{"compound": "HfSnS4", "space_group": "P21/c, No. 14", "method": "PET-OMat-S (machine-learned potential)", "volume [Å³ per atom]": 22.9}
{"compound": "TiVO3", "space_group": "R-3", "system": "-2% biaxial strain in the (0001) plane", "method": "GGA-PBE", "remark": "not the ground state", "volume [Å³ per atom]": 10.1}
{"compound": "cubic SrTiO3", "space_group": "Pm-3m", "method": "mBJ", "calculated energy band gap [eV]": 2.87, "experiment": "band gap 3.2 eV (cubic perovskite)"}
{"compound": "CoPd", "space_group": "R-3m, No. 166", "method": "LDA (VWN)", "density of states N(E) averaged over approximately EF ± 0.2 eV [states/eV per atom]": 1.207, "mean carrier speed at the Fermi energy [10⁵ m/s]": 3.303, "near-EF spin polarization [%]": -75.48, "maximum local spin moment [μB]": 1.924, "experiment": "CoPd (alloy, Fm-3m): ordered moment 2 μB (for Co, neutron diffuse scattering)"}
{"compound": "antimony selenoiodide", "space_group": "Pnma, No. 62", "system": "+1.2% biaxial strain in the (100) plane", "method": "PBE+D3(BJ)", "maximum distance from Sb to its first-shell neighbors [Å]": 3.160, "out-of-plane strain ε⊥ for the (100) orientation [%]": -0.935}
{"compound": "HfO2", "space_group": "Pca21", "method": "DFT-LDA", "static εr": 20.4, "experiment": "HfO2 (orthorhombic ferroelectric, Pca21): static permittivity 30 (approximate value, polycrystalline film)"}
{"compound": "HfSiC2", "space_group": "P3m1, No. 156", "method": "PET-OMAD-S (machine-learned potential)", "formation energy from the elements [eV per atom]": -0.08}
{"compound": "CsNO", "space_group": "Amm2, No. 38", "method": "PBEsol+D3(BJ)", "volume [Å³ per atom]": 19.2}
{"compound": "NbW3SSe7", "space_group": "P3m1, No. 156", "system": "-1% uniaxial strain along [1-100]", "method": "PBE+D3(BJ)", "unit-cell edge length a [Å]": 3.274, "c [Å]": 25.29, "crystal density [g/cc]": 8.641, "average distance from each atom to its closest neighbor [Å]": 2.522, "shortest W–neighbor distance in the first coordination shell [Å]": 2.421, "maximum distance from W to its first-shell neighbors [Å]": 2.547}
{"compound": "PbCaNb2O6", "space_group": "P4/mmm, No. 123", "method": "revTPSS", "density of states N(E) averaged over approximately EF ± 0.2 eV [states/eV per atom]": 0.323}
{"compound": "Cs2SnBr3I3", "space_group": "R3m, No. 160", "system": "-1% biaxial strain in the (11-20) plane", "method": "r2SCAN meta-GGA", "unit-cell edge length a [Å]": 8.121, "c [Å]": 19.46, "crystal density [g/cc]": 4.466, "average distance from each atom to its closest neighbor [Å]": 3.014, "shortest Br–neighbor distance in the first coordination shell [Å]": 2.638, "maximum distance from Br to its first-shell neighbors [Å]": 2.641}
{"compound": "Rb3NaMg4F12", "space_group": "Im-3m", "system": "+2.25% biaxial strain in the (111) plane", "method": "GGA-PBE", "remark": "doubtful", "direction-averaged hole mass mh (harmonic mean) [m_0]": 2.775}